First-principles data

| Formula | Symmetry | System | Method | Remark | Result | experiment |
|---|---|---|---|---|---|---|
| Pb2Hg3Se5 | I-4m2 | - | DFT (PBEsol) | - | formation energy -0.2 eV per atom | - |
| hexagonal BN | - | uniaxial [11$\bar{2}$0] strain of +3% | rev-vdW-DF2 | - | volume 9 Å³ per atom | unstrained BN (P63/mmc): volume = 9.04 Å³/atom (diffraction) |
| TiGe3O6 | P4/mmm | - | RPBE | - | mean electron effective mass 0.28 electron masses | - |
| Pb5C4Ge | R3m | - | PBE+rVV10L | - | theoretical band gap 0.0 eV | - |
| TiZrPt$_2$S$_8$ | - | ultrathin sheet | rVV10 | doubtful | mean electron effective mass 0.46 electron masses | - |
| GeSi$_5$C$_6$ | No. 156 | - | DFT-LDA | - | mean electron effective mass 0.47 electron masses | - |
| CuNiCo$_3$ | No. 160 | uniaxial [0001] strain of -1.6% | DFT (PBE) | - | density of states within about 0.2 eV of the Fermi level 0.899 states/eV per atom; spin polarisation near the Fermi level -65.12 %; largest spin moment on one atom 1.611 μB | - |
| Ge$_2$Si | No. 119 | (110) in-plane biaxial strain of +2% | GLLB-SC | - | hole mass (harmonic mean over directions) 0.102 m_e | - |
| half-Heusler FeTaSb | - | (001) in-plane biaxial strain of +0.5% | GW (G0W0@PBE) | - | theoretical band gap 0.5 eV | unstrained FeTaSb (F-43m): band gap = 0.53 eV (room-temperature FTIR reflectance) |
| Ge$_2$Sb$_2$Se$_2$Te$_3$ | No. 8 | (001) in-plane biaxial strain of +1.2% | DFT (PBEsol) | - | theoretical band gap 0.0 eV | - |
| ReMoS$_2$Te$_2$ | No. 187 | - | revPBE | - | density of states within about 0.2 eV of the Fermi level 0.338 states/eV per atom | - |
| WMoZn$_6$N$_8$ | No. 6 | +1.5% biaxial strain in (010), no Poisson relaxation | DFT (PBEsol) | - | hole mass (harmonic mean over directions) 1.403 m_e; energy relative to the unstrained cell 5.706 meV/atom; mean in-plane stress, positive in tension 5.120 GPa | - |
| Al$_2$YLaO$_6$ | No. 155 | uniaxial [0001] strain of +2% | DFT (PBE) | - | volume 11 Å³ per atom | - |
| AlGaScN$_3$ | No. 156 | - | DFT (PBEsol) | - | formation energy -1.2 eV per atom | - |
| InAlO3 | R3m | - | DFT (PBE) | - | theoretical band gap 2.3 eV | - |
| rhombohedral Sb | - | 0.5 GPa | LDA (VWN) | doubtful: the k-mesh, or the interpolation on it, may be too coarse | density of states within about 0.2 eV of the Fermi level 0.072 states/eV per atom | - |